Computed values

| compound | symmetry | case | experiment | theory | remark | result |
|---|---|---|---|---|---|---|
| Mg4RhPd2Ag intermetallic | No. 166 | - | - | WC | - | volume 16 Å³ per atom |
| FeAu5Ag2 intermetallic | No. 139 | - | - | mBEEF | - | density of states within about 0.2 eV of the Fermi level 0.710 states/eV per atom; spin polarisation near the Fermi level -63.74 %; largest spin moment on one atom 3.321 μB |
| SrSc4Ga5 intermetallic | No. 123 | - | - | r²SCAN | doubtful | density of states within about 0.2 eV of the Fermi level 0.465 states/eV per atom |
| La4ZnAg2Ga intermetallic | No. 160 | R3m configuration, 25% heteroatomic pairs | - | r²SCAN | - | formation energy -0.4 eV per atom |
| CoCu intermetallic | No. 164 | pressure: 15 GPa | - | DFT-LDA | - | density of states within about 0.2 eV of the Fermi level 0.768 states/eV per atom; spin polarisation near the Fermi level -43.30 %; largest spin moment on one atom 1.531 μB; magnetocrystalline anisotropy (positive for an easy axis) 0.017 meV/atom; magnetocrystalline anisotropy per volume (positive for an easy axis) 0.279 MJ/m³; orbital moment of the most magnetic element 0.067 μB |
| Ca4Mg2As2BiSb | No. 8 | uniaxially strained by +1% along [001], zero transverse strain | - | r²SCAN | - | mean distance to the nearest neighbour 2.836 Å; shortest distance from Bi to its first shell of neighbours 2.960 Å; longest distance from Bi to its first shell of neighbours 3.313 Å |
| Nb4WCr3N4 | Amm2 | - | - | mBEEF | - | density of states within about 0.4 eV of the Fermi level 0.352 states/eV per atom |
| cobalt copper phosphide CoCuP | No. 216 | - | - | optPBE-vdW | - | elastic constant C44 57.44 GPa; Poisson's ratio (Hill average) 0.354; longitudinal speed of sound in a polycrystal 5.770 km/s; transverse speed of sound in a polycrystal 2.744 km/s; elastic Debye temperature 393.8 K |
| Pb3Sn3SSe5 | No. 156 | - | - | TPSS | doubtful: it includes the strain energy of another functional's geometry | formation energy -0.5 eV per atom |
| lutetium sulfide Lu2S3 | No. 166 | - | Lu2S3 (R-3c): band gap = 3.44 eV (295 K, optical absorption edge) | PBEsol+D3 | - | theoretical band gap 2.0 eV |
| InGa2BSb4 | No. 160 | - | - | HSE | - | formation energy 0.1 eV per atom |
| Co5CuTi6 intermetallic | No. 65 | (100)-plane biaxial strain: +2%, cell clamped out of plane | - | GGA-PBEsol | - | theoretical band gap 0.0 eV |
| lead beryllium zinc sulfide PbBeZn2S4 | No. 156 | - | - | HLE17 | - | electron effective mass 1.27 electron masses |
| NbMn4Co intermetallic | No. 216 | - | - | r²SCAN | - | magnetic moment 1.7 μB per atom |
| AgIn2LaBi2 intermetallic | No. 164 | - | - | vdW-DF-C09 | - | volume 27 Å³ per atom |
| Na2CuPS4 | No. 121 | - | - | SOGGA11 | - | onset of strong absorption (10 per μm) 1.970 eV; reflectance at 589 nm 22.35 %; refractive index at 589 nm 2.605; extinction coefficient at 589 nm 0.650; refractive index at 193 nm 2.152; extinction coefficient at 193 nm 1.038 |